| Crystal | Space group | System | Method | Remark | Result | expt. |
|---|---|---|---|---|---|---|
| Zn3CdTe4 | Amm2 | - | bond-order (force field) | - | cell volume per atom 31.0 Å^3/atom | - |
| L12 PtPd3 | Pm-3m, no. 221 | - | PBEsol | - | cell volume per atom 14.6 Å^3/atom | - |
| ordered WSi0.5Ge1.5 | Amm2, no. 38 | - | PBEsol | - | cell volume per atom 14.5 Å^3/atom | - |
| ZrIr2Zn | P4/mmm, no. 123 | (110) biaxial strain, ε_∥ = +1.5%, ε_⊥ = 0 | PET-OMat-S (machine-learned potential) | without LO-TO splitting | highest optical phonon frequency at Γ 198 1/cm | - |
| Y2S2Te | Immm, no. 71 | - | PBEsol | - | lowest zone-center optical phonon frequency (negative if imaginary) 34.10 1/cm | - |
| Sc3AuIn2 | P4/mmm, no. 123 | - | r²SCAN | - | cell length a 3.349 Å; unit-cell edge length c 11.46 Å; crystal density 7.253 g/cm^3; mean nearest-neighbor separation 3.011 Å; average nearest-neighbor distance around Au (CN = 8) 2.914 Å | - |
| Cd2PbS2Te | Imm2, no. 44 | - | r²SCAN | - | formation enthalpy -0.62 eV atom⁻¹ | - |
| Al4N3As | Pmm2 | - | HSEsol | without LO-TO splitting | highest optical phonon frequency at Γ 701 1/cm | - |
| Ti3Te | Pm-3m, no. 221 | - | PET-OMAD-S (machine-learned potential) | - | formation enthalpy -0.34 eV atom⁻¹ | - |
| ordered Hf0.75Ti0.25O2 | Immm, no. 71 | - | PBEsol | doubtful: two programs disagree under PBEsol | low-frequency dielectric constant 57.9 | - |
| MgCdC2N4 | R-3m, no. 166 | (1,1) superlattice | r²SCAN | - | crystal density 3.725 g/cm^3; mean nearest-neighbor separation 1.494 Å; cell length a 3.403 Å; unit-cell edge length c 28.91 Å; average nearest-neighbor distance around Mg (CN = 6) 2.246 Å; average nearest-neighbor distance around Cd (CN = 6) 2.341 Å | - |
| YAuSTe | R-3m, no. 166 | - | r2SCAN+D3(BJ) | doubtful: the gap is so narrow that the bands may be crossed or inverted | computed energy gap 0.14 eV | - |
| CsCdCl2Br | P4/mmm, no. 123 | - | r²SCAN | - | average high-frequency dielectric constant 3.349; static refractive index n(0) averaged over directions 1.830; double refraction (n_e − n_o) 0.049 | - |
| AuCrS2 | R-3m, no. 166 | biaxially strained by -2% in the (10-10) plane | PBEsol | - | cell volume per atom 18.0 Å^3/atom | unstrained AuCrS2 (R3m): volume 18.78 Å³/atom (diffraction) |
| NaYSeTe | R3m | - | revPBE0 | - | computed min. direct gap 3.836 eV | - |
| SrAg2O2 | P-3m1, no. 164 | - | RPA@r2SCAN | - | formation enthalpy -1.17 eV atom⁻¹ | - |
| Ag3Tl2BiO6 | C2/m, no. 12 | biaxially strained by +1.6% in the (100) plane | HSE06 | - | computed energy gap 2.05 eV | - |
| LaIrCoO6 | P312 | - | PBEsol | without LO-TO splitting | highest optical phonon frequency at Γ 689 1/cm | - |
| Heusler FeCo2Ge | Fm-3m, no. 225 | +0.8% uniaxial strain parallel to [111] | HSE06 | - | computed energy gap 0.00 eV | - |
| Cd4ZnSTe4 | R3m, no. 160 | - | LDA | - | formation enthalpy -0.41 eV atom⁻¹ | - |
| Fr2MoCuI6 | Fm-3m, no. 225 | under 1.5 GPa pressure | HSE06 | not the ground state | lowest zone-center optical phonon frequency (negative if imaginary) 16.21 1/cm | - |
| RbNaNb2O6 | Pm, no. 6 | - | PBEsol | doubtful: it relaxed to a cell whose proportions differ from the given one's by over 8%; without LO-TO splitting | highest optical phonon frequency at Γ 816 1/cm | - |
| Ba3SrHf2S8 | C2, no. 5 | - | WC | - | computed energy gap 2.84 eV | - |
| cesium tetrafluoroarsenate(III) | C2, no. 5 | - | HSE06+BSE | - | E_b (lowest direct exciton) 2.176 eV; E_opt (first bright exciton) 4.037 eV; real part of the complex refractive index at 589 nm with excitonic effects 1.615 | - |